First-principles data

| Crystal | Symmetry | System | Theory | Remark | Result | experiment |
|---|---|---|---|---|---|---|
| monoclinic Ag$_2$P$_2$Se$_7$ | C2/m, No. 12 | - | HSE | doubtful: it includes the strain energy of another functional's geometry | formation energy 0.19 eV per atom | - |
| tetragonal NiCu$_3$V$_{12}$ | I4/mmm, No. 139 | using the Ti$_{12}$Cu$_3$Ni cell parameters | r²SCAN | - | mean distance to the nearest neighbour 2.694 Å; mean distance from the V site to its 12 nearest neighbours 2.787 Å | - |
| monoclinic VMo$_3$Se$_4$Te$_4$ | Pm, No. 6 | uniaxial strain ∥ [010]: -1.5% | OFR2 | - | density of states within about 0.4 eV of the Fermi level 0.402 states/eV per atom | - |
| Sc2TiCu | P4/mmm | - | HSE | - | calculated band gap 0.00 eV | - |
| monoclinic V$_2$FeS$_4$ | C2/m, No. 12 | - | HSE | doubtful: the cell isn't fully relaxed | net magnetic moment 1.14 μB per atom | - |
| trigonal Ba$_3$SSe$_2$ | P$\bar{3}$m1, No. 164 | biaxially strained by -1% in the (11$\bar{2}$0) plane | r²SCAN | - | energy relative to the unstrained cell 1.911 meV/atom; mean in-plane stress, positive in tension -0.799 GPa | - |
| MgScPt4Si2 | Amm2 | - | optB88-vdW | - | calculated band gap 0.00 eV | - |
| orthorhombic AlB$_3$N$_4$ | Amm2, No. 38 | - | r²SCAN | - | calculated smallest direct gap 6.126 eV | - |
| trigonal Sn$_2$In$_2$Au$_5$ | P$\bar{3}$m1, No. 164 | - | WC | - | density of states within about 0.2 eV of the Fermi level 0.347 states/eV per atom | - |
| tetragonal InNa$_2$H$_5$ | P4/mmm, No. 123 | - | GGA-PBEsol | - | calculated smallest direct gap 0.532 eV | - |
| SrMgPF | P4/nmm | - | SCAN+rVV10 | doubtful | hole mass (harmonic mean over directions) 0.655 m_e | - |
| foordite (tin niobate) | - | biaxially strained by +4.5% in the (001) plane | PBE0 | - | calculated band gap 3.43 eV | unstrained SnNb2O6 (C2/c): band gap = 2.3 eV |